GLLB-SC gives LiBiTi2O6 (R3) an electron band mass of 1.89 m₀.
SCAN predicts that ScVPSb (P63mc) (at 5 GPa) (remark: doubtful) has a DOS within ~0.2 eV of EF of 0.265 states/eV per atom.
GFN1-xTB (tight binding) gives Ga4Al2P3As3 (Cm) (uniaxial strain ∥ [010]: +3%) a cell volume per atom of 23 Å³ per atom.
PET-OMat-S (machine-learned potential) predicts that ZrNb5CN5 (P4mm) has a cell volume per atom of 11 Å³ per atom.
DFT (PBEsol) predicts that Ge2BiSb3Te8 (Pm) has a heat of formation of 0.0 eV per atom.
r2SCAN meta-GGA predicts that Zn4CrGaO7 (P63/mmc) has a maximum site-projected spin moment of 3.000 Bohr magnetons.
DFT (PBE) gives Cu2InGaO4 (P-3m1) an electron band mass of 0.44 m₀.
DFT (PBEsol) gives NaKNb2O6 (R3) a computed bandgap energy of 2.2 eV.
PBE+SOC gives MgPbPAs (R3m) (at the lattice parameters of MgGePAs) a computed bandgap energy of 0.0 eV.
RPBE gives SrGaAl2Si (P-3m1) (+2% uniaxial strain along [1-100]) a DOS within ~0.2 eV of EF of 0.318 states/eV per atom.
DFT (PBEsol) predicts that pyrolusite (MnO2) (uniaxial strain ∥ [110]: +2.25%) has an a-axis lattice constant of 4.428 Å, a length of lattice vector c of 2.810 Å, a ρ of 5.241 g/cm^3, an average nearest-neighbour interatomic distance of 1.869 Å, a shortest O nearest-neighbour distance of 1.861 Å and a d_max from O to its first coordination shell of 1.920 Å. As measured, unstrained MnO2 (pyrolusite, P42/mnm) has a = 4.388, c = 2.865 Å (298 K, X-ray diffraction) and a density of 5 g/cm³ (specific gravity).
DFT-LDA gives Fe3CoNi8 (P2/m) (uniaxial strain ∥ [001]: +0.75%) a DOS within ~0.4 eV of EF of 0.824 states/eV per atom, an electron spin polarization in an energy window around EF of -58.44 % and a maximum site-projected spin moment of 3.020 Bohr magnetons.
PET-MAD-S 1.6 (machine-learned potential) predicts that RbCsMg2F6 (P4/mmm) has a Hill-averaged shear modulus GH of 44.71 GPa, a VRH-averaged elastic modulus E of 111.6 GPa, a c11 of 121.7 GPa, a c12 of 51.76 GPa, a c13 of 49.96 GPa and a c33 of 118.6 GPa.
DFT (PBEsol) predicts that LaScS3 (Pnma) (-0.75% (010) biaxial strain) has an a-axis lattice constant of 7.105 Å, a b-axis lattice constant of 9.571 Å, a length of lattice vector c of 6.409 Å, a ρ of 4.268 g/cm^3, an average nearest-neighbour interatomic distance of 2.582 Å and a shortest La nearest-neighbour distance of 2.833 Å.
DFT (PBE) gives K2PdF4 (I4/mmm) a ρ of 3.458 g/cm^3, an average nearest-neighbour interatomic distance of 2.273 Å, an a-axis lattice constant of 4.372 Å, a length of lattice vector c of 13.10 Å and a mean bond length between the Pd site and its 6 nearest neighbours of 2.162 Å.
MACE-MPA-0 (machine-learned potential) gives W3GeSi5 (Fmm2) (uniaxial strain ∥ [001]: -3%) a cell volume per atom of 14 Å³ per atom.
MACE-MPA-0 (machine-learned potential) predicts that HfZr3O8 (I-42m) has a cell volume per atom of 12 Å³ per atom.
DFT (PBEsol) predicts that Sr3CoIrO6 (R-3c) (+4.5% (0001) biaxial strain) has a strain perpendicular to the (0001) plane of -2.343 %.
DFT (PBEsol) predicts that AlPt (R-3m) has a ρ of 12.51 g/cm^3, an average nearest-neighbour interatomic distance of 2.626 Å, an a-axis lattice constant of 2.900 Å, a length of lattice vector c of 12.13 Å and a mean bond length between the Al site and its 12 nearest neighbours of 2.763 Å. Experimentally, AlPt (P213) has a density of 12.8 g/cm³ (X-ray).
DFT-LDA gives EuZnSiSe4 (Ama2) (+1% (010) biaxial strain) a maximum site-projected spin moment of 6.634 Bohr magnetons, a strain energy of 0.964 meV per atom and an average in-plane stress (tensile positive) of 0.708 GPa.
MACE-MPA-0 (machine-learned potential) predicts that rock-salt HfN (Fm-3m) (+2.25% biaxial strain in the (001) plane, other dimensions held) has a strain energy of 22.48 meV per atom and an average in-plane stress (tensile positive) of 12.83 GPa.
r2SCAN meta-GGA gives Na4Mg2SeS3 (Pmm2) an energy relative to the Fmm2 ordering of 0.749 meV per atom.
DFT (PBEsol) predicts that Hf2Zr3O10 (I4/mmm) (+1.2% (001) biaxial strain) has a hole effective mass (harmonic mean over directions) of 0.698 m₀, a strain energy of 5.625 meV per atom and an average in-plane stress (tensile positive) of 7.298 GPa.
DFT-LDA predicts that a 2D form of WMoO6 (remark: doubtful) has an electron affinity (EA) of 7.8 eV.
SCAN gives rutile TiO2 (P42/mnm) a c33 of 502.2 GPa, a c44 of 116.4 GPa, a ν_VRH of 0.301, a vL (polycrystal) of 9.477 km s⁻¹, a transverse acoustic velocity vT in polycrystalline form of 5.060 km s⁻¹ and a Debye temperature (elastic) of 770.7 K. Experiment gives it a C33 of 484 GPa (rutile, single crystal, 298 K, adiabatic), a C44 of 125 GPa (rutile, single crystal, 293 K), a Poisson's ratio of 0.27 (rutile), a longitudinal speed of sound of 9.26 km/s (rutile, polycrystal, Hill average from single-crystal data), a transverse speed of sound of 5.137 km/s (rutile, single crystal, 298 K, Hill average from single-crystal constants, ultrasonic pulse) and a Debye temperature of 781 K (from elastic constants, from Voigt-Reuss-Hill speeds of measured elastic constants).
DFT-LDA predicts that In3GaO6 (R3) (remark: doubtful) has a hole effective mass (harmonic mean over directions) of 1.671 m₀.
DFT (PBE) gives InGaN2 (P-4m2) a computed bandgap energy of 0.4 eV. In the lab, In0.5Ga0.5N (alloy, wurtzite, P63mc) shows a band gap of 1.75 eV (film, 295 K, optical absorption).
PBE+U gives Cu2V2O6Te (C2/m) a cell volume per atom of 14 Å³ per atom.
revPBE predicts that Rb2KCrF6 (Fm-3m) has a net spin moment of 0.3 μB/atom.
DFT (PBEsol) gives KRbAu2O4 (Amm2) a heat of formation of -0.9 eV per atom.
rSCAN gives PbGe (F-43m) (at the lattice parameters of SnGe) a DOS within ~0.2 eV of EF of 0.102 states/eV per atom.
DFT (PBEsol) gives CsPbI3 (Amm2) an energy per atom referenced to the Pnma structure of 26.47 meV per atom.